DFT results

When alpha-PbO2-type GeO2 (space group Pbcn, #60) (ε_biax = -1% in the (010) plane) is calculated with hybrid DFT (HSE06), the calculated band gap is 4.25 eV. Experimentally, unstrained GeO2 (rutile, P42/mnm) has a band gap of 4.68 eV.
We ran mBJ on AgAlS2 (space group R-3m) and found that its calculated band gap is 2.84 eV. When AgAlS2 (chalcopyrite, I-42d) is measured, the band gap is 3.13 eV.
We ran PBEsol+DMFT on FeMn (space group Pmma, #51) and found that its calculated band gap is 0.00 eV.
When C6HF5O (space group Cc, #9) is calculated with DFT (LDA), the calculated band gap is 3.54 eV.
We ran r²SCAN+D3(BJ) on C20H20F6O4PS12 (space group P-1, #2) (at p = 1.5 GPa) and found that its calculated band gap is 0.00 eV.
When NbV2W9 (space group Immm, #71) is calculated with HSE12s, the calculated band gap is 0.00 eV.
When Ag7Si2 (space group P-3m1, #164) is calculated with hybrid DFT (HSE06), the calculated band gap is 0.00 eV.
When CaPbCl4 (space group C2/m, #12) is calculated with hybrid DFT (HSE06), the calculated band gap is 4.58 eV.
We ran SOGGA on Ti2NbS3Te3 (space group P3m1, #156) (with the lattice vectors of Hf2NbS3Te3) and found that its calculated band gap is 0.00 eV.
When ordered SrMg0.5Cd1.5 (space group Cm, #8) (with the lattice vectors of Sr2MgAl3) is calculated with DFT (PBEsol), the calculated band gap is 0.00 eV.
We ran r²SCAN+D4 on C2Cl4N3P (space group Cmcm, #63) (ε_biax = +0.75% in the (010) plane) and found that its calculated band gap is 3.99 eV.
When orthorhombic CdP2 (ε_biax = +2% in the (100) plane) is calculated with DFT (r2SCAN), the calculated band gap is 1.55 eV. Experiment gives unstrained CdP2 (P43212) a band gap of 2.02 eV (single crystal, 293 K).